| Formula | Symmetry | System | Functional | Remark | Result | experiment |
|---|---|---|---|---|---|---|
| Ru2Pt | P-62m | on the lattice of Ru2Ni | HISS | - | N(E) within ~0.2 eV of EF 0.810 states/eV per atom | - |
| RbMg4P3 | P4/mmm | - | HSE06 | - | calculated VBM–CBM gap 1.98 eV | - |
| Al3GaO6 | Pc | -2% uniaxial strain along [010] | PET-OMat-S (machine-learned potential) | - | volume per atom 8.8 Å3/atom | - |
| LaPd2Au4 | I4/mmm | - | r2SCAN+SOC | - | volume per atom 19.1 Å3/atom | - |
| InGeSb2 | R-3m | on the lattice of InSnSb2 | r2SCAN | - | avg. NN distance rNN 3.021 Å; avg. NN distance at the Ge site (6 neighbors) 2.983 Å | - |
| Sr2PtAl | R3m | - | r2SCAN | - | N(E) within ~0.2 eV of EF 0.771 states/eV per atom; avg. Fermi velocity vF 4.499 10⁵ m/s | - |
| SrCr2C2 | I4/mmm | +1% biaxial strain in the (001) plane | HSE06 | without LO-TO splitting | maximum zone-center phonon frequency (no LO-TO splitting) 573 1/cm | - |
| post-perovskite MgGeO3 | Cmcm | -1% biaxial strain in the (010) plane | PET-MAD-S 1.6+D3(BJ) (machine-learned potential) | - | strain energy 2.942 meV per atom; mean in-plane stress σ∥ (positive = tensile) -5.246 GPa | - |
| Cd6SeS3Te2 | C2 | +3.6% shear strain between [100] and [010] | r2SCAN | - | calculated VBM–CBM gap 0.95 eV | - |
| MoCu3 | P63/mmc | - | PBEsol | - | formation energy 0.34 eV atom⁻¹ | - |
| NbVW | P3m1 | - | r2SCAN | - | crystallographic density Dx 11.57 g/cc; avg. NN distance rNN 2.718 Å; length of lattice vector a 4.435 Å; c 2.762 Å; avg. NN distance at the Nb site (14 neighbors) 2.912 Å | - |
| TiRh5 | Cmmm | +2% uniaxial strain along [001] | HSE06 | - | calculated VBM–CBM gap 0.00 eV | - |
| CuInAl3GaO8 | R3m | -1.5% biaxial strain in the (0001) plane, other dimensions held | r2SCAN | - | lowest zone-center optical phonon frequency (negative if imaginary) 96.51 1/cm | - |
| rhombohedral MoS2 | - | -1% uniaxial strain along [1-100] | r2SCAN+D3(BJ) | without LO-TO splitting | maximum zone-center phonon frequency (no LO-TO splitting) 473 1/cm | unstrained MoS2 (P63/mmc): highest zone-centre phonon = 470 cm⁻¹ (300 K, infrared reflectivity) |
| ordered In0.5Ga0.5I3 | C2 | on the lattice of InGaAt6 | rVV10 | without LO-TO splitting | maximum zone-center phonon frequency (no LO-TO splitting) 155 1/cm | - |
| B5N2P2As | R3m | - | r2SCAN+SOC | - | volume per atom 9.8 Å3/atom | - |